First-principles data

## ordered Ta₁.₅Nb₀.₅Mo (I4/mmm, #139), ordered I4/mmm structure with 67% unlike-atom pairs
PET-OMAD-S (machine-learned potential) results
Hill shear modulus: 41.33 GPa
isotropic Young's modulus in the Voigt–Reuss–Hill (VRH) scheme: 115.8 GPa
highest Gamma-point phonon wavenumber of the calculated cell: 223.5 cm⁻¹
E − E(P4/mmm ordering): 15.59 meV atom⁻¹
νH: 0.401
longitudinal wave speed cL in a polycrystal: 4.263 km/s

## B₂AsBi (R3m, #160), same cell size and shape as B₂AsSb
DFT-r2SCAN results
Hill shear modulus: 97.05 GPa
isotropic Young's modulus in the Voigt–Reuss–Hill (VRH) scheme: 236.2 GPa
stiffness matrix element C11: 275.4 GPa
stiffness matrix element C12: 72.04 GPa
stiffness matrix element C13: 59.78 GPa

## C₈H₉N₃O₂S₂ (P1̄, #2)
r²SCAN+D3(BJ) results
Hill shear modulus: 6.63 GPa
isotropic Young's modulus in the Voigt–Reuss–Hill (VRH) scheme: 17.18 GPa
νH: 0.295

## Y₂VCo₂ (Immm, #71)
PET-OMat-S (machine-learned potential) results
Hill shear modulus: 37.83 GPa
isotropic Young's modulus in the Voigt–Reuss–Hill (VRH) scheme: 99.40 GPa
νH: 0.314
longitudinal wave speed cL in a polycrystal: 4.715 km/s
vt (polycrystal): 2.456 km/s
Debye temperature ΘD from the average sound velocity: 310.2 K

## Al2TeO6 (P-31m)
PET-OMat-S+D3(BJ) (machine-learned potential) results
Hill shear modulus: 163.8 GPa
isotropic Young's modulus in the Voigt–Reuss–Hill (VRH) scheme: 395.7 GPa
stiffness matrix element C11: 424.1 GPa
stiffness matrix element C12: 116.2 GPa
stiffness matrix element C13: 142.4 GPa
stiffness matrix element C33: 382.6 GPa

## TaCo₃ (Pmmn, #59)
EAM (force field) results
Hill shear modulus: 79.38 GPa
isotropic Young's modulus in the Voigt–Reuss–Hill (VRH) scheme: 213.2 GPa
νH: 0.343
longitudinal wave speed cL in a polycrystal: 5.241 km/s
vt (polycrystal): 2.562 km/s
Debye temperature ΘD from the average sound velocity: 371.4 K

## Sr₂SiO₄ (I4/mmm, #139)
MACE-MPA-0+D3(BJ) (machine-learned potential) results
Hill shear modulus: 86.77 GPa
isotropic Young's modulus in the Voigt–Reuss–Hill (VRH) scheme: 215.5 GPa
stiffness matrix element C11: 227.2 GPa
stiffness matrix element C12: 93.81 GPa
stiffness matrix element C13: 91.72 GPa
stiffness matrix element C33: 242.6 GPa

## rock-salt RbCl (Fm3̄m, #225)
vdW-DF2 results
Hill shear modulus: 11.94 GPa
isotropic Young's modulus in the Voigt–Reuss–Hill (VRH) scheme: 30.56 GPa
stiffness matrix element C11: 54.42 GPa
stiffness matrix element C12: 7.51 GPa
stiffness matrix element C44: 7.32 GPa
observed: shear modulus = 7.63 GPa, Young's modulus = 19 GPa (polycrystal, 298 K), C11 = 36.09 GPa (single crystal, 304 K), C12 = 6.153 GPa (NaCl type, single crystal, 298 K), C44 = 4.75 GPa (rock salt, single crystal)

## ordered Mg₀.₂₅Hg₀.₇₅Se (Pc, #7)
SevenNet-l3i5 (machine-learned potential) results
Hill shear modulus: 13.17 GPa
isotropic Young's modulus in the Voigt–Reuss–Hill (VRH) scheme: 35.79 GPa
highest Gamma-point phonon wavenumber of the calculated cell: 255.1 cm⁻¹
E − E(I4̄2m ordering): -3.428 meV atom⁻¹
νH: 0.359
longitudinal wave speed cL in a polycrystal: 3.029 km/s

## C₆H₉TlF₃NO (P2₁/c, #14)
rVV10 results
Hill shear modulus: 7.00 GPa
isotropic Young's modulus in the Voigt–Reuss–Hill (VRH) scheme: 18.22 GPa
νH: 0.302

## Ta3MoC4 (I4/mmm)
PET-MAD-S 1.6 (machine-learned potential) results
Hill shear modulus: 133.7 GPa
isotropic Young's modulus in the Voigt–Reuss–Hill (VRH) scheme: 345.6 GPa
stiffness matrix element C11: 635.1 GPa
stiffness matrix element C12: 96.87 GPa
stiffness matrix element C13: 98.24 GPa
stiffness matrix element C33: 644.0 GPa

## LiGaS₂ (I4̄2d, #122)
PET-MAD-S 1.6+D3(BJ) (machine-learned potential) results
Hill shear modulus: 23.96 GPa
isotropic Young's modulus in the Voigt–Reuss–Hill (VRH) scheme: 61.77 GPa
stiffness matrix element C11: 68.96 GPa
stiffness matrix element C12: 32.58 GPa
stiffness matrix element C13: 42.09 GPa
stiffness matrix element C33: 68.23 GPa

## BaSr₂O₃ (C2/m, #12)
rigid-ion Morse (force field) results
Hill shear modulus: 36.36 GPa
isotropic Young's modulus in the Voigt–Reuss–Hill (VRH) scheme: 92.63 GPa
highest Gamma-point phonon wavenumber of the calculated cell: 449.1 cm⁻¹
E − E(Immm ordering): -3.772 meV atom⁻¹
νH: 0.274
longitudinal wave speed cL in a polycrystal: 4.618 km/s

## Hf₃Al (Pm3̄n, #223)
HISS results
Hill shear modulus: 62.80 GPa
isotropic Young's modulus in the Voigt–Reuss–Hill (VRH) scheme: 158.0 GPa
stiffness matrix element C11: 207.6 GPa
stiffness matrix element C12: 59.63 GPa
stiffness matrix element C44: 56.28 GPa
νH: 0.258

## Hf3Pd2Al3 (P-62m)
PET-MAD-S 1.6 (machine-learned potential) results
Hill shear modulus: 62.12 GPa
isotropic Young's modulus in the Voigt–Reuss–Hill (VRH) scheme: 160.1 GPa
stiffness matrix element C11: 198.7 GPa
stiffness matrix element C12: 81.75 GPa
stiffness matrix element C13: 102.0 GPa
stiffness matrix element C33: 166.9 GPa

## Au3InSnBi (R3)
PET-OMAD-S (machine-learned potential) results
Hill shear modulus: 9.53 GPa
isotropic Young's modulus in the Voigt–Reuss–Hill (VRH) scheme: 27.54 GPa
stiffness matrix element C11: 92.54 GPa
stiffness matrix element C12: 77.74 GPa
stiffness matrix element C13: 75.99 GPa
stiffness matrix element C33: 117.8 GPa

## Pt₅Co₂Sn (I4/mmm, #139)
MACE-MPA-0 (machine-learned potential) results
Hill shear modulus: 62.69 GPa
isotropic Young's modulus in the Voigt–Reuss–Hill (VRH) scheme: 171.0 GPa
stiffness matrix element C11: 290.7 GPa
stiffness matrix element C12: 188.6 GPa
stiffness matrix element C13: 171.8 GPa
stiffness matrix element C33: 248.0 GPa

## K₂MgGeS₄ (I4̄2m, #121)
BLYP+D3 results
Hill shear modulus: 13.64 GPa
isotropic Young's modulus in the Voigt–Reuss–Hill (VRH) scheme: 34.65 GPa
stiffness matrix element C11: 45.33 GPa
stiffness matrix element C12: 12.71 GPa
stiffness matrix element C13: 8.34 GPa

## Cs₄MgCdGe₂ (C2/m, #12)
PET-MAD-S 1.6+D3(BJ) (machine-learned potential) results
Hill shear modulus: 7.19 GPa
isotropic Young's modulus in the Voigt–Reuss–Hill (VRH) scheme: 18.30 GPa
νH: 0.273
longitudinal wave speed cL in a polycrystal: 2.365 km/s
vt (polycrystal): 1.321 km/s
Debye temperature ΘD from the average sound velocity: 127.0 K

## Na₂UO₃ (C2/m, #12)
DFT-r2SCAN results
remark: doubtful
Hill shear modulus: 39.96 GPa
isotropic Young's modulus in the Voigt–Reuss–Hill (VRH) scheme: 100.9 GPa
νH: 0.262
longitudinal wave speed cL in a polycrystal: 4.385 km/s
vt (polycrystal): 2.488 km/s
Debye temperature ΘD from the average sound velocity: 339.9 K

## BaW2O6 (P-31m)
PET-OMAD-S (machine-learned potential) results
Hill shear modulus: 22.29 GPa
isotropic Young's modulus in the Voigt–Reuss–Hill (VRH) scheme: 61.29 GPa
stiffness matrix element C11: 158.0 GPa
stiffness matrix element C12: 94.69 GPa
stiffness matrix element C13: 65.37 GPa
stiffness matrix element C33: 70.35 GPa

## Zn₂CdHg₂Se₂Te₃ (P1, #1), ordered P1 structure with 59% unlike-atom pairs
Stillinger-Weber (force field) results
Hill shear modulus: 20.97 GPa
isotropic Young's modulus in the Voigt–Reuss–Hill (VRH) scheme: 55.51 GPa
highest Gamma-point phonon wavenumber of the calculated cell: 296.6 cm⁻¹
relative energy taking the Cm atomic ordering with 54% unlike-species pairs as zero: 3.586 meV atom⁻¹
νH: 0.324
longitudinal wave speed cL in a polycrystal: 3.457 km/s

## NaLaIn2Cl6 (R3)
MACE-MPA-0 (machine-learned potential) results
Hill shear modulus: 3.69 GPa
isotropic Young's modulus in the Voigt–Reuss–Hill (VRH) scheme: 10.21 GPa
stiffness matrix element C11: 20.41 GPa
stiffness matrix element C12: 15.62 GPa
stiffness matrix element C13: 10.00 GPa
stiffness matrix element C33: 18.99 GPa

## Nb₆CoPt (Pm3̄, #200)
PET-OMat-S (machine-learned potential) results
Hill shear modulus: 88.91 GPa
isotropic Young's modulus in the Voigt–Reuss–Hill (VRH) scheme: 230.6 GPa
stiffness matrix element C11: 380.9 GPa
stiffness matrix element C12: 93.45 GPa
stiffness matrix element C44: 63.80 GPa
νH: 0.297